Simulation summary

We ran HSEsol on rhombohedral S and found that its T<sub>D</sub> is 166 K. As measured, S (Fddd) has a Debye temperature of 180 K (calorimetric, from specific heat between half and 1.5 times theta).

When Mn<sub>4</sub>Nb<sub>2</sub>O<sub>9</sub> (space group P-3c1) is calculated with HSE06 hybrid DFT (remark: of the electrons alone, at long wavelengths), the refractive index is 2.14 and the birefringence magnitude is 0.0753.

When Bi2Ga4O9 (space group Pbam) is calculated with r2SCAN+rVV10, the C<sub>33</sub> is 226 GPa, the C<sub>44</sub> is 69.4 GPa and the C<sub>66</sub> is 78.8 GPa.

We ran vdW-DF3-opt2 on alpha-CaB<sub>4</sub>O<sub>7</sub> and found that its ΔE<sub>f</sub> is -2.8 eV/atom. In the lab, CaB4O7 (P21/c) shows a formation enthalpy of -3340.9 kJ/mol (298 K).

We ran vdW-DF3-opt2 on BaMgF<sub>4</sub> (space group Cmc2<sub>1</sub>) and found that its cell volume per atom is 15 A^3/atom. When BaMgF4 (Cmc21) is measured, the volume is 14.44 Å³/atom (100 K, diffraction).

We ran RPBE on Y2Mo4O15 (space group P21/c) and found that its a-axis length is 7.350 Å, its lattice parameter b is 9.761 Å, its c lattice constant is 10.820 Å and its lattice angle β is 103.87 °. As measured, it has a = 6.811, b = 9.583, c = 10.512 Å (monoclinic, single crystal, 293 K, single-crystal X-ray diffraction, on the paper's own axes).

We ran r2SCANh on pyrite-type RuSe<sub>2</sub> (on the r2SCAN structure) and found that its theoretical energy band gap is 1.1 eV. When it is measured, the band gap is 0.9 eV.

We ran revPBE+D3 on hexagonal Mn3Ge (space group P63/mmc) and found that its ΔE<sub>f</sub> is -0.2 eV/atom.

When rock-salt TiC (space group Fm-3m) is calculated with RPBE, the rigidity modulus μ of the isotropic aggregate is 172 GPa, the E (polycrystalline average) is 417 GPa, the isotropic Poisson's ratio is 0.210, the C<sub>11</sub> is 482 GPa, the C<sub>12</sub> is 118 GPa and the C<sub>13</sub> is 118 GPa. Measurements on it find a shear modulus of 193.1 GPa, a Young's modulus of 430 GPa (rocksalt), a Poisson's ratio of 0.19 (face centered cubic), a C11 of 500 GPa (NaCl structure) and a C12 of 113 GPa (cubic, single crystal, 298 K).

We ran revPBE+D3 on Zn<sub>2</sub>SiO<sub>4</sub>-I and found that its theoretical energy band gap is 3.0 eV. In the lab, it shows a band gap of 5.4 eV (willemite).

When Fe2BP3O12 (space group P63/m) is calculated with optB88-vdW, the ΔE<sub>f</sub> is -2.1 eV/atom.

When Na2Be4(B2O5)(BO3)2 (space group P1) (on the r2SCAN structure) is calculated with r2SCANh, the theoretical smallest valence-to-conduction band separation at the same k-point is 6.55 eV.

When CsTmZnTe<sub>3</sub> (space group Cmcm) is calculated with BEEF-vdW, the cell volume per atom is 38 A^3/atom. When CsTmZnTe3 (Cmcm) is measured, the volume is 34.86 Å³/atom (153 K, diffraction).

We ran MS2 on rhombohedral perovskite LaAlO<sub>3</sub> and found that its theoretical energy band gap is 4.2 eV. When it is measured, the band gap is 5.5 eV (rhombohedral perovskite, single crystal, 300 K, VUV optical absorption).

When EuAuSb (space group P6<sub>3</sub>/mmc) is calculated with PBE0, the total magnetic moment per atom is 2.3 μB/atom. When EuAuSb (P63/mmc) is measured, the saturation moment per atom is 2.28 μB (single crystal, in a saturating field, along c, Isothermal magnetization at 2 K).

When rock-salt NaF (space group Fm-3m) (on the r2SCAN structure) is calculated with evGW0, the theoretical energy band gap is 12.4 eV. As measured, it has a band gap of 11.6 eV (NaCl structure).